Computed values

According to GGA-PBEsol, a neutral selenium vacancy (site 2 of 3) in a sheet of GaSe (36-atom supercell) has an electron affinity of 4.18 eV.

According to DFT-LDA, bismuth substituting for tin (site 4 of 5) in ordered Sn0.3125Ge0.6875 (P3m1, No. 156) (doped with 20% bismuth) has a theoretical gap between filled and empty levels of 0.000 eV.

According to DFT-LDA, a neutral aluminum vacancy in ordered Cd0.5Zn0.5Al2O4 (F-43m, No. 216) (28-atom supercell) has a net spin moment of the cell of 3 μB and a largest spin moment on one atom of 0.308 μB.

At the PBE+D3(BJ) level, K4AgAuP2 (C2/m) shows a bulk modulus of 31 GPa.

According to SCAN, ScIn2Y3Al6N12 (P31m, No. 157) has a hole mass (harmonic mean over directions) of 1.271 m_e.

At the PET-OMat-S (machine-learned potential) level, enargite-type Cu3PS4 shows a formation energy of -0.28 eV per atom.

At the GGA-PBE level, the (010) surface of NbW3Ti2C6 (C2/m) (9.2 Å film) (remark: doubtful: it includes the strain energy of another functional's geometry) shows a surface energy of 2.82 J/m².

At the GGA-PBE level, 2H-SiC (P63mc) shows a theoretical band gap of 2.29 eV. When it is measured, the band gap is 3.2 eV (2H).

According to GGA-PBE, ordered Li2ScTa0.5Nb0.5S4 (C2/m, No. 12) has a formation energy of -1.42 eV per atom.

According to GGA-PBEsol, tin substituting for gallium in GaAlO3 (R-3, No. 148) (1/8 substitution) has a substitution energy of 3.23 eV.

According to r²SCAN, ordered Zn0.75Cd0.25O (Pm-3m, No. 221) has a formation energy of -1.36 eV per atom.

According to GGA-PBEsol, the ZrMoN2(11-20) surface (P-6m2, No. 187) (4.4 Å thick layer) has a density of states within about 0.2 eV of the Fermi level of 0.751 states/eV per atom.

According to GGA-PBE, HfSnGeSi3N8 (Pm, No. 6) has a volume of 12.9 Å³ per atom.

According to HSE06@PBE, the rocksalt PbSe(001) surface (Fm-3m, No. 225) (9.2 Å thick layer) has an ionization potential of 4.78 eV.

At the GGA-PBE level, HfTaNbN3 (Cm, No. 8) shows a volume of 11.0 Å³ per atom.

At the DFT-LDA level, RuFeCoSi (F-43m) shows a net magnetic moment of 1.06 μB per atom. In experiments on RuFeCoSi (F-43m), the saturation moment per atom is 1.2 μB (5 K, isothermal magnetisation).

At the GGA-PBEsol level, CaCdZn2O4 (Amm2, No. 38) shows a longitudinal speed of sound in a polycrystal of 5.123 km/s, a transverse speed of sound in a polycrystal of 1.925 km/s and an elastic Debye temperature of 265.0 K.

According to HSE06@PBE, the (001) surface of ZrGeO4 (I41/a) (10.7 Å film) has an electron affinity of 3.27 eV.

According to r²SCAN+rVV10, Ti2VN3 (I4/mmm, No. 139) has a density of states within about 0.2 eV of the Fermi level of 0.521 states/eV per atom.

At the GGA-PBEsol level, cadmium substituting for gallium (site 3 of 4) in Li2Ga2AlGe (P1, No. 1) (1/8 substitution) shows a substitution energy of 0.48 eV.

According to LAK, hexagonal CoNiP (P-62m, No. 189) (remark: doubtful) has a density of states within about 0.4 eV of the Fermi level of 0.479 states/eV per atom.

According to r²SCAN+D3(BJ)-ATM, ordered Sn0.5Ge0.5S2 (I4_1/a, No. 88) has a static dielectric constant of 9.1.

According to GGA-PBE, ordered Cs0.5Li0.5AuS (C2/m, No. 12) has a formation energy of -0.76 eV per atom.

According to GGA-PBE, a (0001)-oriented film of Pt2Ga3 (about 10 Å thick, with indium in place of the outermost gallium) has a density of states within about 0.2 eV of the Fermi level of 0.443 states/eV per atom.